Computed values

We ran hybrid DFT (HSE06) on Pb5Se4Te (C2/m, #12) (remark: without LO-TO splitting) and found that its highest phonon wavenumber at q = 0 (without LO–TO splitting) is 134 cm^-1. We ran hybrid DFT (HSE06) on Zn2STe (P3m1, #156) (under biaxial strain of +2.4% in the (11-20) plane) (remark: without LO-TO splitting) and found that its highest phonon wavenumber at q = 0 (without LO–TO splitting) is 314 cm^-1. We ran DFT (r2SCAN) on HfZrNi4B4 (Cmmm) (+3.6% shear strain between [001] and [010]) (remark: without LO-TO splitting) and found that its highest phonon wavenumber at q = 0 (without LO–TO splitting) is 697 cm^-1. We ran DFT (r2SCAN) on Rb2CsKAg4S4 (C2/m, #12) (remark: without LO-TO splitting) and found that its highest phonon wavenumber at q = 0 (without LO–TO splitting) is 272 cm^-1. When Cd2HgZn3O6 (P3m1) is calculated with DFT (r2SCAN) (remark: without LO-TO splitting), the highest phonon wavenumber at q = 0 (without LO–TO splitting) is 580 cm^-1. When YAl3Si2O10 (Pnn2) is calculated with DFT (r2SCAN) (remark: without LO-TO splitting), the highest phonon wavenumber at q = 0 (without LO–TO splitting) is 1037 cm^-1. When Li2AlCoO4 (P2/m) is calculated with PET-OMat-S (machine-learned potential) (remark: without LO-TO splitting), the highest phonon wavenumber at q = 0 (without LO–TO splitting) is 633 cm^-1. When Ta5Pt (Cmmm, #65) is calculated with hybrid DFT (HSE06) (remark: without LO-TO splitting), the highest phonon wavenumber at q = 0 (without LO–TO splitting) is 189 cm^-1. We ran DFT (PBEsol) on Sn2GePb5 (Pm, #6) (remark: without LO-TO splitting) and found that its highest phonon wavenumber at q = 0 (without LO–TO splitting) is 168 cm^-1. When LuPd2Sn (Fm-3m, #225) (applied [001]–[110] shear of +2.25%) is calculated with hybrid DFT (HSE06) (remark: without LO-TO splitting), the highest phonon wavenumber at q = 0 (without LO–TO splitting) is 144 cm^-1. We ran DFT (PBEsol) on SrCaS2 (R-3m, #166) (remark: without LO-TO splitting) and found that its highest phonon wavenumber at q = 0 (without LO–TO splitting) is 254 cm^-1. When Ta3VCr8 (P-4m2, #115) is calculated with DFT (PBEsol) (remark: without LO-TO splitting), the highest phonon wavenumber at q = 0 (without LO–TO splitting) is 433 cm^-1. We ran DFT (PBEsol) on CuInSi2O6 (R32, #155) (remark: without LO-TO splitting) and found that its highest phonon wavenumber at q = 0 (without LO–TO splitting) is 804 cm^-1. When Rb2AgF5 (P4/mmm, #123) is calculated with DFT (r2SCAN) (remark: without LO-TO splitting), the highest phonon wavenumber at q = 0 (without LO–TO splitting) is 507 cm^-1. We ran hybrid DFT (HSE06) on NbMoPd (P4/nmm, #129) (under biaxial strain of -1% in the (001) plane) (remark: without LO-TO splitting) and found that its highest phonon wavenumber at q = 0 (without LO–TO splitting) is 285 cm^-1. We ran SevenNet-l3i5 (machine-learned potential) on scheelite CaWO4 ([001] axis strained uniaxially by -3%) (remark: without LO-TO splitting) and found that its highest phonon wavenumber at q = 0 (without LO–TO splitting) is 851 cm^-1. Experiment gives unstrained CaWO4 (scheelite, I41/a) a highest zone-centre phonon of 912 cm⁻¹ (single crystal, Raman, Ag mode). We ran DFT (r2SCAN) on CdO (Fm-3m) (-0.8% biaxial strain in the (001) plane) (remark: without LO-TO splitting) and found that its highest phonon wavenumber at q = 0 (without LO–TO splitting) is 285 cm^-1. In the lab, unstrained CdO (rocksalt, Fm-3m) shows a highest zone-centre phonon of 262 cm⁻¹ (infrared measurements). We ran r²SCAN+D3(BJ) on Hf3S5Se (R3, #146) (remark: without LO-TO splitting) and found that its highest phonon wavenumber at q = 0 (without LO–TO splitting) is 327 cm^-1. We ran PET-MAD-S 1.6 (machine-learned potential) on AgHg2AlS4 (I-42m, #121) (remark: without LO-TO splitting) and found that its highest phonon wavenumber at q = 0 (without LO–TO splitting) is 424 cm^-1. When Li2PbGeS4 (I-42m, #121) ([001] axis strained uniaxially by +2.4%) is calculated with DFT (r2SCAN) (remark: without LO-TO splitting), the highest phonon wavenumber at q = 0 (without LO–TO splitting) is 389 cm^-1. When Y4C3 (I-43d, #220) is calculated with DFT (PBEsol) (remark: without LO-TO splitting), the highest phonon wavenumber at q = 0 (without LO–TO splitting) is 514 cm^-1. We ran hybrid DFT (HSE06) on Li2CdI4 (P-42m, #111) (remark: without LO-TO splitting) and found that its highest phonon wavenumber at q = 0 (without LO–TO splitting) is 290 cm^-1. We ran DFT (PBEsol) on Lu5TlWO12 (P1, #1) (remark: without LO-TO splitting) and found that its highest phonon wavenumber at q = 0 (without LO–TO splitting) is 802 cm^-1. We ran r²SCAN+D3(BJ) on Al3ScO6 (R-3, #148) (remark: without LO-TO splitting) and found that its highest phonon wavenumber at q = 0 (without LO–TO splitting) is 818 cm^-1.